{"compound": "YInSnMoS₈", "space_group": "I4̄m2", "method": "DFT-PBEsol", "calculated density [g/cm3]": 3.781, "average nearest-neighbor distance ⟨dNN⟩ [Å]": 2.358, "cell length a [Å]": 8.661, "lattice constant c [Å]": 7.902, "mean Sn-site bond distance (CN = 4) [Å]": 2.424}
{"compound": "In₃AlP₂As₂", "space_group": "Cm", "method": "vdW-DF-C09", "ΔHf [eV atom⁻¹]": -0.26}
{"compound": "Hf₂N₂O", "space_group": "Cmc2₁", "method": "DFT-PBEsol", "incompressibility [GPa]": 86}
{"compound": "Sn₃GeO₈", "space_group": "I4̄2m", "method": "rigid-ion Morse (force field)", "V/N [Å³/atom]": 11.2}
{"compound": "NASICON-type RbSn₂P₃O₁₂", "system": "+0.8% uniaxial strain parallel to [0001]", "experiment": "unstrained RbSn2P3O12 (R-3): volume = 13.39 Å³/atom (293 K, diffraction)", "method": "PET-MAD-S 1.6 (machine-learned potential)", "V/N [Å³/atom]": 13.4}
{"compound": "CdHgSe₂", "space_group": "P3m1", "system": "+0.75% uniaxial strain parallel to [11̄00]", "method": "DFT-PBE", "cell length a [Å]": 4.433, "lattice constant c [Å]": 7.191, "calculated density [g/cm3]": 6.426, "average nearest-neighbor distance ⟨dNN⟩ [Å]": 2.699, "distance from selenium to the closest atom in its first coordination shell [Å]": 2.692, "longest Se bond length in the first coordination shell [Å]": 2.719}
{"compound": "Ge₃Si₁₃", "space_group": "Cm", "system": "+2% uniaxial deformation along [100], cell otherwise fixed", "method": "AM05", "remark": "doubtful", "electron effective mass m* [m0]": 0.31}
{"compound": "RuNbO₄", "space_group": "Cmmm", "system": "(001)-plane biaxial strain: -1.2%", "method": "DFT-r2SCAN", "density of states within about 0.2 eV of the Fermi energy [states/eV per atom]": 0.470, "degree of spin polarisation around EF [%]": -73.79, "highest spin moment of any atom [μB]": 0.946}